DFT results

## Bi1 Ga1, slab cut parallel to the (110) plane, approx. thickness 9 Å, Sb instead of the outermost Bi
PBE results
electron affinity: 3.87 eV

## Pt1 S2 Se2 Sn1 (C2/m), atomically thin sheet, 2 monolayers
optB86b-vdW results
electron affinity: 5.12 eV

## Bi1 Ta1 Te4 (Pmn21), (100) slab, film thickness 5.8 Å
PBE results
electron affinity: 4.42 eV

## In3GaSe4 (P21/m), sheet, 2 layers
PBE+D3(BJ) results
electron affinity: 4.49 eV

## Mo1 S2, atomically thin sheet
rSCAN results
electron affinity: 4.18 eV

## rhombohedral GeSe, atomically thin sheet, 2 monolayers
HSE06@PBE results
remark: doubtful
electron affinity: 3.25 eV
observed: GeSe (Pnma): electron affinity = 4.27 eV (ionisation energy less the band gap)

## Mg2 O3 Zn1 (Immm), (001) slab, film thickness 9.1 Å
HSE06 results
electron affinity: 2.50 eV

## Ca1 O2 Sr1 (P-6m2), (11-20) slab, film thickness 6.8 Å
HSE06+D3(BJ) results
electron affinity: 1.14 eV